{"formula": "NbW3S8", "sg": "R-3m", "xc": "rev-vdW-DF2", "average volume per atom [Å³ per atom]": 18.3}
{"formula": "Nb5Te4", "sg": "I4/m", "experiment": "volume = 21.63 Å³/atom (diffraction)", "xc": "r2SCAN", "average volume per atom [Å³ per atom]": 22.2}
{"formula": "Fe3S4V2", "sg": "Cm", "xc": "MACE-MPA-0 (machine-learned potential)", "average volume per atom [Å³ per atom]": 13.9}
{"formula": "Bi2CaO4", "sg": "C2/m", "xc": "mBEEF", "average volume per atom [Å³ per atom]": 18.0}
{"formula": "Fe5MnNi6", "sg": "Cm", "xc": "PBEsol", "average volume per atom [Å³ per atom]": 10.9}
{"formula": "AgF8LiU", "sg": "I-4m2", "xc": "HSE06", "average volume per atom [Å³ per atom]": 15.4}
{"formula": "Ba4CuMnSi6", "sg": "Fmm2", "xc": "r2SCAN", "remark": "not the ground state", "average volume per atom [Å³ per atom]": 26.0}
{"formula": "Rb6Li2Ag4Bi3Sb", "sg": "Cm", "xc": "r2SCAN", "average volume per atom [Å³ per atom]": 36.2}
{"formula": "CHfRu6Ti", "sg": "F-43m", "xc": "PBEsol", "average volume per atom [Å³ per atom]": 13.4}
{"formula": "C8Ge4Si3Sn", "sg": "Fmm2", "xc": "PBEsol", "average volume per atom [Å³ per atom]": 11.7}
{"formula": "InLa2Rh2", "sg": "Cmce", "xc": "PBEsol", "average volume per atom [Å³ per atom]": 22.7}
{"formula": "CMo3P", "sg": "Cmcm", "xc": "r2SCAN+D3(BJ)-ATM", "average volume per atom [Å³ per atom]": 12.7}
{"formula": "Cu2SeSiTe2", "sg": "Cmc21", "xc": "HSE06", "average volume per atom [Å³ per atom]": 24.4}
{"formula": "RuSi2Zr6", "sg": "P-62m", "xc": "r2SCAN", "average volume per atom [Å³ per atom]": 19.7}
{"formula": "Ge2La3PdSn3", "sg": "P-62m", "xc": "r2SCAN", "average volume per atom [Å³ per atom]": 25.6}
{"formula": "CuFeHf2", "sg": "Fm-3m", "xc": "r2SCAN", "average volume per atom [Å³ per atom]": 16.2}